Computed values

## beta-Sn3N4 (P6_3/m, #176)
PBEsol+D3(BJ) results
remark: doubtful: it includes the strain energy of another functional's geometry
formation energy: 0.11 eV/atom

## Al3As2P (Cmc2_1, #36)
revPBE results
remark: doubtful
mean electron effective mass: 0.33 m_e

## Ga2Te3(010) surface (Cc, #9), d_slab = 12.9 Å
PBE results
ionization energy: 4.92 eV

## In2NAs(11-20) surface (P3m1, #156), d_slab = 5.8 Å
PBEsol results
surface energy: 0.47 J/m2

## Hf3NbO8 (Pmm2, #25)
PBE results
remark: doubtful
density of states within about 0.4 eV of the Fermi level: 0.309 states/eV per atom

## Sr2ZrTiO6 (I4/m, #87), nitrogen on the oxygen site (6-fold site), doped with 4.17% nitrogen
LDA+U results
net spin moment of the cell: 1 μB
largest spin moment on one atom: 0.530 μB

## rock-salt AgCl (Fm-3m, #225), nickel on the silver site, sublattice concentration 1/16
SevenNet-0 (machine-learned potential) results
substitution energy: 0.53 eV

## ZrTa3C4 (Pm-3m)
LDA results
remark: doubtful: it includes the strain energy of another functional's geometry
energy of mixing from ZrC and TaC in the Fm-3m structure: -8.635 meV/atom

## TaSiAs (P4/nmm)
PBE results
lattice constant a: 3.516 Å
lattice constant c: 7.935 Å
observed: a = 3.499, c = 7.857 Å (tetragonal)

## AlP (Pa-3), neutral Al vacancy, 32-atom cell, Al-rich
rSCAN results
remark: doubtful: it includes the strain energy of another functional's geometry
formation energy: 4.19 eV

## Si2CO6 (C2), Sb substituting for Si, 12.5% Sb
PBEsol results
mean distance from the doped site to its 4 nearest neighbours: 1.996 Å
change in volume per atom: 5.301 %

## Sb2SeTe2 (Cm, #8), nanosheet, layer count 1
MACE-MPA-0 (machine-learned potential) results
remark: doubtful: it includes the strain energy of another functional's geometry
formation energy: -0.18 eV/atom

## orthorhombic Cd2SnO4, neutral tin-on-cadmium antisite defect, 28-atom supercell
vdW-DF-cx results
computed gap between filled and empty levels: 0.034 eV

## LaB2C2 (P4/mbm), P substituting for C, 25% P
PBEsol results
density of states within about 0.4 eV of the Fermi level: 0.223 states/eV per atom

## hexagonal LaCl3(0001) surface (P6_3/m, #176), d_slab = 6.5 Å
HSE06 results
electron affinity: 2.24 eV

## HfZrTiGeO8 (I-4, #82)
LDA results
hole mass (harmonic mean over directions): 1.868 m_e

## WSSe (P-3m1, #164), nanosheet, 2L
LDA results
ionization energy: 4.71 eV

## LiCdPtSn (F-43m), (110) surface, 9.2 Å film
WC results
remark: doubtful: it includes the strain energy of another functional's geometry
surface energy: 0.83 J/m2

## In3Sb2P (I-4m2, #119)
PBE+D3(BJ) results
computed band gap: 0.00 eV

## MgZn3O4 (Pm-3m)
SevenNet-0 (machine-learned potential) results
energy of mixing from MgO and ZnO in the Fm-3m structure: -10.16 meV/atom

## tetradymite-type Bi2Se2Te, nanosheet, layer count 1
PBE+D3(BJ) results
formation energy: -0.23 eV/atom

## ZnSn3O4 (I4mm, #107)
PBE+D3(BJ)+U results
mean electron effective mass: 0.33 m_e

## TiNbCN (P-1, #2), neutral titanium-on-niobium antisite defect, 32-atom cell, chemical potentials of the pure elements
r2SCAN+SOC results
remark: doubtful: it includes the strain energy of another functional's geometry
formation energy: -1.15 eV

## NaAlSi (P4/nmm)
r2SCAN results
lattice constant a: 4.109 Å
lattice constant c: 7.315 Å
observed: a = 4.135, c = 7.379 Å (diffraction)

## 3R-NbS2
SevenNet-0 (machine-learned potential) results
remark: doubtful: it includes the strain energy of another functional's geometry
formation energy: -0.99 eV/atom
observed: NbS2 (phase not stated): formation enthalpy -356 kJ/mol (298.15 K)

## NbMoSe4 (P-6m2, #187), antimony on the niobium site, sublattice concentration 1/4
rev-vdW-DF2 results
density of states within about 0.4 eV of the Fermi level: 0.300 states/eV per atom

## ZnSiN2(11-20) surface (R3m, #160), d_slab = 4.6 Å
PBEsol+D3(BJ) results
electron affinity: 4.61 eV

## SnGeSi2O8 (Cmm2, #35), neutral silicon vacancy (site 1 of 2), 24-atom supercell
PBEsol results
remark: doubtful: the cell isn't fully relaxed
net spin moment of the cell: 2.309 μB
largest spin moment on one atom: 0.536 μB

## PbSeO3 (P2_1/m, #11), gold on the lead site, sublattice concentration 1/6
vdW-DF results
net spin moment of the cell: 1 μB
largest spin moment on one atom: 0.452 μB

## MnP2GeSe6 (C2, #5), nanosheet, layer count 1
PBE results
largest spin moment on one atom: 4.099 μB

## rock-salt YBi(001) surface (Fm-3m, #225), d_slab = 12.7 Å
PBE results
work function: 3.99 eV

## InGa4AlSb6 (P3m1, #156), silicon on the gallium site (site 4 of 4), sublattice concentration 1/12
PET-OMAD-S (machine-learned potential) results
substitution energy: 0.78 eV